Simulation summary

compound	symmetry	observed	functional	result
Ta4Mo9Sb4	C2/m	-	r2SCAN	formation energy -0.04 eV atom⁻¹
Cr3Mo2O12	Pbcn	-	r2SCAN	net spin moment 0.00 μB/atom
WMn2B4	Immm	-	PBEsol	maximum local magnetic moment 1.58 μ_B; μ_0M_s 0.67 T; magnitude of the spin polarisation of the Fermi-level density of states 38 %; energy gain of the FM state over the most stable alternative spin configuration 27 meV per magnetic atom
ordered Sn0.5Ge0.5Se2	I-4	-	HSE06	calculated band gap 2.23 eV
AlBO3	Pnma	-	r2SCAN	calculated band gap 6.48 eV
RbAlO2	I-42d	-	r2SCAN	incompressibility 76 GPa
α-SrTa2O6	-	volume 13.12 Å³/atom (diffraction)	r2SCAN	average volume per atom 13.2 Å^3/atom
Li2MgZrO4	I-4m2	-	HSE06	net spin moment 0.00 μB/atom